Within HSE06, InBiSi2O7 (C2) is found to have a formation energy of -2.28 eV per atom.
Within OFR2, monoclinic Zr4PtSi4 (C2/m) (remark: doubtful: it includes the strain energy of another functional's geometry) is found to have a formation energy of -1.01 eV per atom.
Te4As3PSe2 (Cm) was studied in MACE-MPA-0+D3(BJ) (machine-learned potential), where its bulk modulus equals 33 GPa.
Heusler NbCo2Al (Fm-3m) was studied in r2SCAN, where its density equals 7.567 g/cm³, its mean distance to the nearest neighbour equals 2.568 Å, its lattice constant a equals 5.932 Å and its mean distance from the Co site to its 8 nearest neighbours equals 2.568 Å. Measurements on it find a = 5.94 Å.
tetragonal YbMnSb2 (P4/nmm) (+−+− spin arrangement) was studied in PBEsol (remark: doubtful), where its energy relative to the parallel start equals -25.16 meV per Mn atom.
Within r2SCAN, γ-TaNO (+1.6% (100) biaxial strain, out-of-plane dimension fixed) is found to have a computed smallest direct gap of 2.697 eV. Experiment gives unstrained TaNO (C2/m) a smallest direct gap of 2.59 eV (powder, optical).
C2H2N4O12 (P21/c) (+2.4% biaxial strain in the (010) plane) was studied in r2SCAN+D3(BJ), where its lattice constant a equals 7.790 Å, its lattice constant b equals 7.180 Å, its lattice constant c equals 8.384 Å, its density equals 1.960 g/cm³, its mean distance to the nearest neighbour equals 1.214 Å and its shortest distance from O to its first shell of neighbours equals 1.188 Å. Experiment gives C2H2N4O12 (P21/c) a = 7.549, b = 7.3, c = 8.376 Å (single crystal, 173 K, single-crystal X-ray diffraction, on the paper's own axes).
Within PET-OMat-S+D3(BJ) (machine-learned potential), tetragonal Ga2Te5 (I4/m) (uniaxially strained by +2% along [100]) is found to have an energy relative to the unstrained cell of 1.677 meV/atom and a uniaxial stress, positive in tension of 0.865 GPa.
tetragonal Fe4Ir2GaSn (P-4m2) was studied in optB86b-vdW, where its density of states within about 0.2 eV of the Fermi level equals 0.606 states/eV per atom, its spin polarisation near the Fermi level equals -34.00 % and its largest spin moment on one atom equals 2.846 μB.
tetragonal UAsTe (P4/nmm) was studied in HISS, where its computed band gap equals 0.00 eV. Experiment gives UAsTe (UGeTe type, I4/mmm) a band gap of 0 eV (metallic, no gap).
rhombohedral In4Cd3 (R-3m) was studied in PET-OMat-S (machine-learned potential) (remark: doubtful: it relaxed to a cell whose proportions differ from the given one's by over 8%), where its volume equals 26.0 Å³ per atom.
Within optB88-vdW, chalcopyrite CuGaTe2 (I-42d) (+1.5% uniaxial strain along [100]) is found to have a computed smallest direct gap of 0.323 eV. When unstrained CuGaTe2 (chalcopyrite, I-42d) is measured, the band gap is 1.23 eV.
Within rev-vdW-DF2, trigonal FeCoSe (P-3m1) is found to have a reflectance at 589 nm of 55.26 %, a refractive index at 589 nm of 3.030, an extinction coefficient at 589 nm of 3.294, a refractive index at 193 nm of 1.558 and an extinction coefficient at 193 nm of 1.823.
tetragonal Sc4In3N7 (I4mm) was studied in PET-OMat-S+D3(BJ) (machine-learned potential), where its formation energy equals -1.13 eV per atom.
monoclinic La4Rh4AlIn (C2/m) was studied in SevenNet-l3i5 (machine-learned potential), where its lowest optical phonon at the zone centre (negative if imaginary) equals 40.50 cm⁻¹.
Within r2SCAN+D3(BJ), triclinic C8H5ClN4 (P-1) is found to have a computed band gap of 2.95 eV.
triclinic AuScBrI3 (P1) was studied in PET-OMat-S+D3(BJ) (machine-learned potential), where its volume equals 37.5 Å³ per atom.
Within PET-OMat-S (machine-learned potential), tetragonal Sn2CdZnSe4 (I-42m) (remark: without LO-TO splitting) is found to have a highest zone-center phonon of 163 cm⁻¹.
Within PBEsol, orthorhombic NbPt (Pnma) is found to have a density of 14.72 g/cm³, a mean distance to the nearest neighbour of 2.641 Å, a lattice constant a of 10.64 Å, a lattice constant b of 4.374 Å, a lattice constant c of 5.585 Å and a mean distance from the Pt site to its first shell of neighbours of 2.853 Å.
Within HSE06, hexagonal Y3RhAgPdGa3 (P-6) is found to have a computed band gap of 0.00 eV.
Within r2SCAN, tetragonal Cs5AuO2Te (P4/mmm) (+1.5% axial strain along [001] at fixed cross-section) is found to have a computed smallest direct gap of 1.396 eV.
rhombohedral LiCo2IO6 (R3) was studied in HSE06 (remark: doubtful: two programs disagree under PBEsol), where its computed band gap equals 2.00 eV.
VFeAs2 (Pmc21) (spins up-down-up-down) was studied in PBEsol, where its computed band gap equals 0.00 eV.
orthorhombic CrNi5 (Cmmm) was studied in PBEsol, where its volume equals 10.5 Å³ per atom.
Within HISS, monoclinic FeCo3Pt (P21/m) (biaxially strained by +1.5% in the (001) plane) is found to have a computed band gap of 0.00 eV.
cubic SrPbGe2O6 (Fm-3m) (uniaxially strained by +1.5% along [111]) was studied in HSE06, where its volume equals 11.2 Å³ per atom.
Cs2Rb2NiPdSe4 (Pmm2) was studied in HSE06, where its computed smallest direct gap equals 2.407 eV and its hole mass (harmonic mean over directions) equals 1.014 m_e.
Within HSE06, K2AuCuSe2 (C2/m) (-0.75% biaxial strain in the (010) plane) is found to have a longest distance from K to its first shell of neighbours of 3.644 Å and a strain normal to the (010) plane of 0.453 %.
tetragonal MgGeO2 (I4mm) was studied in MACE-MPA-0+D3(BJ) (machine-learned potential), where its formation energy equals -1.89 eV per atom.
orthorhombic BaHfSe3 (Amm2) was studied in HSE06, where its computed band gap equals 0.84 eV.
Within PBEsol, MgMoN2 (P63/mmc) (+0.5% uniaxial strain along [11-20]) is found to have an electron effective mass of 0.60 electron masses.
VCrC (P-31m) was studied in r2SCAN+rVV10, where its formation energy equals -0.29 eV per atom.